Simulation summary

monoclinic Co2In2GeO8 (C2/m, no. 12) / DFT (r2SCAN) / net magnetic moment: 0.00 μB/atom
trigonal barium calcium chloride BaCa2Cl6 (P-31m, no. 162) / r2SCAN+rVV10 / volume: 31.0 Å³/atom
orthorhombic copper germanide Cu5Ge2 (Cmcm, no. 63), P_i defect / DFT (r2SCAN) (remark: with one Cu atom pushed out of its site) / volume that one added P atom takes up: 17.3 Å³
tetragonal intermetallic Fe7Al (I4/mmm, no. 139) / DFT (r2SCAN) / largest atomic moment: 2.70 μB / magnetisation: 2.16 T / size of the spin polarisation at Fermi level: 27 % / lead of parallel spins over the best other order: 89 meV per magnetic atom
1T-RhTe2 / DFT (r2SCAN) / volume: 24.7 Å³/atom; vs experimental value: RhTe2 (Pa-3): volume 22.27 Å³/atom (diffraction)
tetragonal ThGeTe (I4/mmm, no. 139) / r2SCAN+rVV10 / formation energy: -1.15 eV/atom
anticotunnite Li2O / hybrid DFT (HSE06) / calculated band gap: 7.49 eV; vs experimental value: Li2O (Fm-3m): band gap 8.0 eV (single crystal)
trigonal RbAg2SbS4 (P3221, no. 154) / r2SCAN+rVV10 / formation energy: -0.48 eV/atom
double perovskite Sr2ScSbO6 (P21/c, no. 14) / a fit to the RPA's screening (on r2SCAN's bands) / inverse range of the screening: 1.44 Å⁻¹
monoclinic Ba2GeAs2 (P21/c, no. 14), (001) slab / r2SCAN+rVV10 / surface energy: 0.64 J/m2
ZrCoSi (Pnma) / DFT (r2SCAN) (remark: the magnetic order is undecided) / net magnetic moment: 0.27 μB/atom
rhombohedral CdGa4Sb4S (R3m, no. 160) / the study of doping limits (r2SCAN, against HSE06's band edges) / n-type doping limit below the conduction-band bottom: -0.115 eV / p-type doping limit above the valence-band top: -0.62 eV
Cu3NbSe2S2 (Cmm2), (111) surface / DFT (r2SCAN) / surface energy: 0.64 J/m2
monoclinic Zr2ON2 (C2/m, no. 12) / DFT (r2SCAN) / density: 6.18 g/cm³ / energy above competing phases: 58 meV/atom / cohesive energy: 7.11 eV/atom
tetragonal CeNBr (P4/nmm, no. 129) / HSE06+D3 / calculated least direct gap: 2.56 eV / calculated band gap with spin-orbit coupling: 2.42 eV / density: 6.79 g/cm³ / energy above competing phases: -9 meV/atom
cubic beryllium nickel selenide Be26NiSe27 (F-43m, no. 216) / DFT (r2SCAN) / density: 4.29 g/cm³ / energy above competing phases: 17 meV/atom / cohesive energy: 4.08 eV/atom
FeB-type TiSi, (210) slab / RPBE (remark: on (210), next to Si and Ti) / barrier to splitting gaseous CO in RPBE: 0.94 eV / barrier to splitting adsorbed CO in RPBE: 1.89 eV / transition-state energy for splitting CO in RPBE: 0.94 eV / energy of CO's fragments side by side in RPBE: -0.84 eV
α-Ti3SiC2 / DFT (PBEsol) / volume: 11.7 Å³/atom; vs experimental value: volume 12.06 Å³/atom (diffraction)
V20BeSi4C7 (Cmm2), (101) surface / DFT (r2SCAN) / surface energy: 3.07 J/m2
cubic intermetallic W7Mo24Pt (Fm-3m, no. 225), (331) slab / DFT (r2SCAN) / surface energy: 3.24 J/m2
Cu2HgSiTe2Se2 (C2), interstitial H / r2SCAN+rVV10, against HSE06's band edges / defect's deepest level, from the nearer band edge: 0.40 eV / defect's donor level, below the conduction-band bottom: 0.40 eV / defect's acceptor level, above the valence-band top: 0.43 eV / formation energy of interstitial H⁺ at the valence-band top: 1.30 eV
hexagonal niobium selenide Nb3Se4 (P63/m, no. 176), (10-10) slab / BEEF-vdW, on RPBE's structures / adsorption energy of O by BEEF-vdW: -2.27 eV
Na2MoO4 (Fd-3m), (210) surface / DFT (r2SCAN) / surface energy: 0.62 J/m2
orthorhombic yttrium sulfide Y2S3 (Fddd, no. 70) / DFT (r2SCAN) / volume: 26.1 Å³/atom; vs experimental value: Y2S3 (P21/m): volume 23.57 Å³/atom (293 K, diffraction)
orthorhombic intermetallic Mn3Pd7 (Cmmm, no. 65) / DFT (r2SCAN) / density: 10.18 g/cm³ / energy above competing phases: 11 meV/atom / cohesive energy: 4.25 eV/atom / states at Fermi level: 0.60 per eV per atom
tetragonal Ga4GeSb2Se (I-42m, no. 121) / r2SCAN+rVV10 / calculated least direct gap: 0.37 eV
rhombohedral CdAl4As4Se (R3m, no. 160) / HSE06+D3 / volume: 23.0 Å³/atom
tetragonal intermetallic ZrNbSn (I4/mmm, no. 139), (001) slab / DFT (r2SCAN) (remark: on (001), next to Zr) / energy of CH4's fragments side by side in r2SCAN: 0.66 eV
cubic yttrium indium nitride Y6In2N (Fm-3m, no. 225), (111) slab / DFT (r2SCAN) / surface energy: 0.98 J/m2
tetragonal cadmium chloride CdCl2 (I-42d, no. 122), (112) slab / r2SCAN+rVV10 / surface energy: 0.23 J/m2
tetragonal AgAlGeSe4 (I-4, no. 82), V_Ag^{0} defect / DFT (r2SCAN) / change of the net moment by a vacancy: 0.00 μB
monoclinic mercury zinc selenide Hg2ZnSe3 (Cc, no. 9), Ag_i defect / a hydrogen-like model (on r2SCAN+rVV10's band mass) (remark: a hydrogen-like estimate) / defect's donor level, below the conduction-band bottom: 0.00 eV / defect's deepest level, from the nearer band edge: 0.00 eV